Simulation summary

zinc-blende GaAs (space group F-43m); HSE06; calculated VBM–CBM gap 1.41 eV [experiment: band gap 1.42 eV (300 K, bulk)]
GaAl2N3 (space group P3m1), -2% biaxial strain in the (0001) plane; GW (G₀W₀@PBE); calculated VBM–CBM gap 4.09 eV [experiment: GaAl2N3 (alloy, P63mc): band gap 4.87 eV (film, optical transmittance and reflectance)]
AlGaInP3 (space group P3m1, no. 156), +2.4% uniaxial strain along [0001]; HSE06@PBE; calculated VBM–CBM gap 1.86 eV
NbAlN2 (space group P3m1); PBE; calculated VBM–CBM gap 0.00 eV
half-Heusler ZnLiAs, -3% biaxial strain in the (001) plane; GW (G₀W₀@PBEsol); calculated VBM–CBM gap 1.17 eV [experiment: unstrained ZnLiAs (F-43m): band gap 1.5 eV (direct)]
AlTiRu2 (space group P4/mmm, no. 123); PW91; calculated VBM–CBM gap 0.00 eV
InAl2P2As (space group P3m1); GW (G₀W₀@PBE); calculated VBM–CBM gap 1.94 eV
ordered Al0.5In0.5N (space group R-3m, no. 166); PW91; calculated VBM–CBM gap 2.00 eV [experiment: Al0.5In0.5N (alloy, wurtzite, P63mc): optical gap 2.56 eV (film, sputtered on sapphire, degenerate n-type 10^20-10^21 cm-3, Burstein-Moss shifted)]
Cr3Sn (space group Pm-3n); PBEsol; calculated VBM–CBM gap 0.00 eV
c-BN, at 20 GPa; PBEsol; calculated VBM–CBM gap 4.33 eV [experiment: BN (cubic, F-43m) at ambient pressure: band gap 6.36 eV (indirect)]
Al3InSb2As2 (space group P-4m2, no. 115); GW (G₀W₀@PBE); calculated VBM–CBM gap 1.54 eV
Be2CaP2 (space group P-3m1, no. 164); HSEsol; calculated VBM–CBM gap 1.32 eV
TiSiC2 (space group R3m, no. 160), +1.5% biaxial strain in the (0001) plane; r²SCAN; calculated VBM–CBM gap 1.60 eV
wurtzite ZnO (space group P63mc), +2.25% biaxial strain in the (0001) plane, other dimensions held; PBEsol; calculated VBM–CBM gap 0.68 eV [experiment: unstrained ZnO (hexagonal, P63mc): band gap 3.3 eV]
GaAl2P2As (space group P3m1), +2% biaxial strain in the (0001) plane; PBE0; calculated VBM–CBM gap 2.72 eV
SnNaAs (space group P63mc, no. 186), on the lattice of NaSnP; HSE06@PBE; calculated VBM–CBM gap 0.98 eV [experiment: unstrained SnNaAs (P63mc): band gap 0.65 eV (powder, diffuse reflectance)]